First-principles data

GGA-PBE gives CaTiN2 in P-6m2 a volume of 13.9 Å³ per atom. In the lab, CaTiN2 (Pmmn) shows a volume of 13.41 Å³/atom (293 K, diffraction).

PBE+D3(BJ) gives Bi2Sb2STe5 in Pm (+3% uniaxial strain along [100]) a volume of 31.5 Å³ per atom.

PET-OMat-S (machine-learned potential) predicts that NbTi3O8 in C2/m (biaxial ε∥ = +2.4%, (001) plane) has a volume of 11.3 Å³ per atom.

PET-MAD-S 1.6 (machine-learned potential) gives InAlNSb in R3m (uniaxial strain ∥ [1-100]: -2.25%) a volume of 21.4 Å³ per atom.